Computed values

PdAu4 (No. 71)
functional: PET-OMAD-S (machine-learned potential)
mean atomic volume: 16.4 Å³ per atom

Sc6Ni2Ru3 (No. 71)
functional: SOGGA
mean atomic volume: 16.8 Å³ per atom

SrCuSeF (P4/nmm)
functional: PBEsol
mean atomic volume: 17.7 Å³ per atom
experiment: volume 18.25 Å³/atom (diffraction)

CoPd (R-3m), at 9 GPa
functional: PBEsol
mean atomic volume: 12.2 Å³ per atom

lead metastannate (No. 161)
functional: WC
mean atomic volume: 13.7 Å³ per atom
experiment: PbSnO3 (Fd-3m): volume 15.39 Å³/atom (diffraction)

lithium hexahydridoplatinate(IV) (No. 225), +1% uniaxial strain along [110]
functional: MACE-MPA-0+D3(BJ) (machine-learned potential)
mean atomic volume: 8.1 Å³ per atom

Ag5Pd5Sn2 (No. 25), Pmm2 order with 17% unlike pairs
functional: PBEsol
mean atomic volume: 16.4 Å³ per atom

VGe2 (P6222), +3.6% biaxial strain in the (11-20) plane
functional: MACE-MPA-0 (machine-learned potential)
mean atomic volume: 15.4 Å³ per atom

Au2InGa4 (C2/m)
functional: PET-MAD-S 1.6 (machine-learned potential)
mean atomic volume: 19.6 Å³ per atom

tantalum(V) oxide (No. 55), +1% uniaxial strain along [100]
functional: r2SCAN
mean atomic volume: 17.4 Å³ per atom
experiment: unstrained Ta2O5 (Pmmm): volume 12.73 Å³/atom (diffraction)

PtSbS (No. 198), at 6 GPa
functional: MACE-MPA-0 (machine-learned potential)
mean atomic volume: 19.4 Å³ per atom

WPb3S4Se4 (No. 160)
functional: r2SCAN
mean atomic volume: 31.2 Å³ per atom

Ti4CoAu (No. 123)
functional: PBEsol
mean atomic volume: 15.1 Å³ per atom

HfMnIrGe (No. 216)
functional: LDA
mean atomic volume: 14.1 Å³ per atom

CaInAlSe4 (I-4)
functional: OFR2
remark: doubtful: it relaxed to a cell whose proportions differ from the given one's by over 8%
mean atomic volume: 27.8 Å³ per atom

monoclinic tetrabromomethane (No. 15), at 2 GPa
functional: PET-OMAD-S+D3(BJ) (machine-learned potential)
mean atomic volume: 23.6 Å³ per atom
experiment: CBr4 (C2/c) at ambient pressure: volume 31.88 Å³/atom (diffraction)

ZrTa2Fe3 (P4/mmm)
functional: PBEsol
mean atomic volume: 14.4 Å³ per atom

FeSeO (P21/c), at 5 GPa
functional: PET-OMat-S (machine-learned potential)
mean atomic volume: 14.9 Å³ per atom

MoCo3Si4 (No. 146), +0.5% biaxial strain in the (0001) plane
functional: GFN1-xTB (tight binding)
mean atomic volume: 13.1 Å³ per atom

kesterite Cu2ZnSnSe4 (I-4), +0.75% biaxial strain in the (110) plane
functional: SG4
mean atomic volume: 22.8 Å³ per atom
experiment: unstrained Cu2ZnSnSe4 (I-42m): volume 22.93 Å³/atom (diffraction)

Ba2Zn2GeSn (No. 187), +3% uniaxial strain along [0001]
functional: SevenNet-l3i5 (machine-learned potential)
mean atomic volume: 31.0 Å³ per atom

RuNiGeSi (No. 4)
functional: WC
mean atomic volume: 12.8 Å³ per atom

Li2BeSiTe4 (No. 42)
functional: SevenNet-0 (machine-learned potential)
mean atomic volume: 27.6 Å³ per atom

Ti3MoCo3Al (P-6m2)
functional: PBEsol
mean atomic volume: 13.4 Å³ per atom